Calculations on Se replacing Br (site 1 of 2) in orthorhombic Li2BrCl in Imma, No. 74 (1 in 8) with DFT (PBEsol) yield a substitution energy of 2.9 eV.
Calculations on the rhombohedral Ge3Si (11-20) surface in R3m, No. 160 (5.9 Å film, hydrogen-capped) with DFT (LDA) yield an ionization energy of 4.7 eV.
With vdW-DF-cx, we obtain for Co in Fm-3m a magnetic moment of 1.6 μB per atom. Measurements on Co (Fm-3m) find a saturation moment per atom of 1.7 μB (fcc, approximate value).
Calculations on the hexagonal ScIn3C3 (11-20) surface in P-6m2, No. 187 (5.7 Å film) with DFT (r2SCAN) yield an ionization energy of 4.5 eV.
With rSCAN, we obtain for an atomically thin sheet of paraguanajuatite (bismuth triselenide) (3 layers) an ionization energy of 5.8 eV.
With DFT (PBEsol), we obtain for the (010) surface plane of brookite (titanium(IV) oxide) (4.6 Å film) an ionization energy of 8.1 eV. In experiments on TiO2 (phase not stated), the ionisation energy is 7.3 eV.
Calculations on a sheet of tetragonal FeTe in P4/nmm (1 layer) with DFT (LDA) yield a magnetic moment of 0.9 μB per atom.
With DFT (PBEsol), we obtain for the B20-type rhodium monogermanide (001) surface (7.3 Å film) a work function of 4.6 eV.
Calculations on rhombohedral arsenic(III) selenide in R-3m, No. 166 with PBE+D3(BJ) yield a volume of 22 Å³ per atom. In experiments on As2Se3 (P21/c), the volume is 25.93 Å³/atom (diffraction).
Calculations on a neutral Al-site vacancy (next to 2 As and 2 Sb) in triclinic Al5PSbAs3 in P1, No. 1 (30-atom cell) with DFT (PBE) (remark: doubtful) yield a net spin moment of the cell of 0.000 μB and a largest spin moment on one atom of 0.000 μB.
Calculations on the monoclinic hafnium dioxide (001) surface (5.2 Å film) with optB88-vdW yield an ionization energy of 7.4 eV.
With DFT (r2SCAN), we obtain for the rhombohedral InScO3 (11-20) surface in R3c, No. 161 (8.2 Å film) a surface energy of 1.5 J/m².
Calculations on O substituting for N (site 3 of 8) in GeSi5N8 in Pm (1 in 16) with DFT (PBEsol) yield a lattice constant a of 7.738 Å, a lattice constant b of 2.925 Å, a mean distance from the doped site to its 3 nearest neighbours of 1.858 Å and a change in volume per atom of 1.161 %.
Calculations on Pb substituting for Sb (next to 2 Se and 4 Te) in a sheet of ScBiSb2Se3Te3 (1 in 4) with DFT (PBE) (remark: doubtful) yield a work function of 5.7 eV.
Calculations on the (010) surface of Sb4SeTe5 in C2/m (6.3 Å film) with revPBE yield a work function of 4.6 eV.
Calculations on monoclinic K4AgAuBi2 in C2/m, No. 12 with DFT (LDA) yield a formation energy of -0.4 eV per atom.
Calculations on a neutral Ni vacancy in KNi2In9 in P6/mmm (24-atom cell, from the pure elements) with DFT (LDA) yield a formation energy of 0.6 eV.
Calculations on the ThCr2Si2-type BaRh2As2 (101) surface (11.5 Å film) with DFT (PBEsol) yield a work function of 4.1 eV.
With DFT (PBEsol), we obtain for the trigonal GeSiCSn (11-20) surface in P3m1, No. 156 (3.7 Å film) an ionization energy of 4.8 eV.
With rev-vdW-DF2, we obtain for an atomically thin sheet of monoclinic SnGeSeTe in Pm, No. 6 (2 layers) a mean distance to the nearest neighbour of 2.738 Å, a height between the outermost atoms of 20.29 Å and a mean spacing of the layers of 11.54 Å.
With hybrid DFT (HSE06), we obtain for the tetragonal SnGeO4 (110) surface in I41md, No. 109 (7.0 Å film) (remark: doubtful: the step to a band edge, which was taken from another method's bands, may not hold here) a computed band gap of 3.1 eV.
Calculations on orthorhombic PtNiGe2 in Pmn21, No. 31 with DFT (PBEsol) yield a lattice constant a of 3.597 Å, a lattice constant b of 5.511 Å, a lattice constant c of 5.960 Å, a density of 11.22 g/cm³, a mean distance to the nearest neighbour of 2.418 Å and a shortest distance between two atoms of 2.409 Å.
Calculations on cubic La3YAl4O12 in Im-3m, No. 229 with DFT (r2SCAN) (remark: doubtful: the cell and its end members may not have kept one structure) yield an energy of mixing from LaAlO3 and YAlO3 in the Pm-3m structure of 4.438 meV/atom.
Calculations on the hexagonal molybdenum mononitride (11-20) surface in P63/mmc, No. 194 (7.1 Å film) with DFT (LDA) yield a density of states within about 0.2 eV of the Fermi level of 0.606 states/eV per atom.
Calculations on hexagonal Mn3Fe3SbP2 in P-6, No. 174 with MACE-MPA-0 (machine-learned potential) yield a shear modulus (Hill average) of 50.34 GPa, a Young's modulus (Hill average) of 133.2 GPa, a highest zone-centre vibration of the computed cell of 374.0 cm⁻¹, a Poisson's ratio (Hill average) of 0.324, a longitudinal speed of sound in a polycrystal of 5.024 km/s and a transverse speed of sound in a polycrystal of 2.566 km/s.
Calculations on rhombohedral NbSTe in R3m, No. 160 with rSCAN yield a density of states within about 0.2 eV of the Fermi level of 1.012 states/eV per atom and a mean Fermi velocity of 2.116 10⁵ m/s.
With DFT (r2SCAN), we obtain for the tetragonal tungsten digermanide (001) surface in I4/mmm, No. 139 (8.2 Å film) (remark: doubtful: it includes the strain energy of another functional's geometry) a surface energy of 1.6 J/m².
With PET-MAD-S 1.6 (machine-learned potential), we obtain for Pb replacing Al in rhombohedral Hf2CuAl3 in R-3m, No. 166 (1 in 12) a substitution energy of 1.8 eV.
With PET-OMAD-S+D3(BJ) (machine-learned potential), we obtain for the monoclinic BaNCSCl (010) surface in P21/m, No. 11 (4.6 Å film) a surface energy of 0.4 J/m².
Calculations on a (111) film of In (about 9 Å thick) with DFT (PBEsol) yield a work function of 4.0 eV.
Calculations on P substituting for Se in Al2SeS in P-6m2 (under -2.25% of biaxial strain in the (0001) plane, 1 in 8) with PBE+D3 (remark: doubtful: the moment doesn't fit the electron count, so bands are partly filled on this k-mesh) yield a net spin moment of the cell of 0.778 μB and a largest spin moment on one atom of 0.141 μB.
Calculations on Li substituting for Ge (next to 2 Se and 1 Te) in a sheet of Ge4Se3Te (1 in 16) with DFT (PBEsol) (remark: doubtful) yield a work function of 4.4 eV.